Simulation summary

formula, space group, system, theory, remark, result, expt.
Al1 C2 Hf1, P4/mmm, -, DFT (PBEsol), -, bulk modulus 207 GPa, -
YNi4Sn, Cmmm, on the lattice of YNi4Ge, DFT (PBEsol), -, lowest zone-centre optic mode frequency (negative when imaginary) 75.96 cm-1, -
Hg1 Se1 Te3 Zn3, P3m1, -, Stillinger-Weber (force field), without LO-TO splitting, top zone-centre optical mode 302 cm-1, -
tetradymite (Bi2Te2S), R-3m, +2.25% shear strain between [1-100] and [0001], HSE06 hybrid DFT, -, theoretical E_g 0.74 eV, "unstrained Bi2Te2S (R-3m): band gap = 0.22 eV (polycrystal, from the Seebeck coefficient against temperature)"
Cu1 Ni2 Pt3, P4/mmm, -, DFT (PBEsol), -, C13 200.9 GPa; C33 291.3 GPa; C44 123.1 GPa; largest atomic spin magnetic moment 0.694 Bohr magnetons; Poisson's ratio (Voigt–Reuss–Hill average) 0.329; longitudinal sound velocity v_l (polycrystalline) 4.749 km/s, -
orthorhombic antimony(III) sulfide, -, uniaxially strained by +1% along [001], HSE06+D3, -, lattice parameter a 11.51 angstrom; b 3.805 angstrom; length of lattice vector c 11.30 angstrom; mass density 4.559 g/cm3; mean nearest-neighbor separation 2.482 angstrom; min. Sb–1NN distance 2.446 angstrom, "Sb2S3 (Pnma): a = 11.33, b = 3.83, c = 11.25 Å (diffraction, on the paper's own axes); unstrained Sb2S3 (orthorhombic, Pnma): density = 4.64 g/cm³"
Ag2 Fe1 Pb1 S4, Fmm2, -, DFT (PBEsol), -, formation energy from the elements -0.22 eV/atom, -
Ba1 Ga2 S1 Se1 Te2, Ama2, -, r2SCAN+D3(BJ)-ATM, -, theoretical E_g 1.52 eV, -
NaAlAsH, P63mc, -, DFT (PBEsol), -, formation energy from the elements -0.41 eV/atom, -
fcc copper, -, -, EAM (force field), -, average volume per atom 11.8 A^3/atom, volume = 11.81 Å³/atom (diffraction)
Co2 Ni1 Ru5, I4/mmm, -, DFT (PBEsol), without LO-TO splitting, top zone-centre optical mode 252 cm-1, -
C2 Hf3, P-3m1, -, HSE06 hybrid DFT, without LO-TO splitting, top zone-centre optical mode 602 cm-1, -
Cl1 I2 Li3, Imm2, "biaxial ε_∥ = +0.75%, (001) plane", r2SCAN meta-GGA, -, lattice parameter a 4.373 angstrom; b 13.17 angstrom; length of lattice vector c 5.921 angstrom; mass density 3.021 g/cm3; mean nearest-neighbor separation 2.518 angstrom; min. Li–1NN distance 2.378 angstrom, -
Co2 Mn1 Sn1, Fm-3m, "biaxial ε_∥ = -1.5%, (001) plane", DFT (PBEsol), -, average volume per atom 12.7 A^3/atom, unstrained Co2 Mn1 Sn1 (Fm-3m): volume = 13.57 Å³/atom (diffraction)
CoIn2Cu, P4/mmm, -, optPBE-vdW, not the ground state, formation energy from the elements 0.16 eV/atom, -
Ta4GeSi7, P4mm, -, r2SCAN meta-GGA, -, electron-phonon resistivity at 300 K 10.4 μΩ cm, -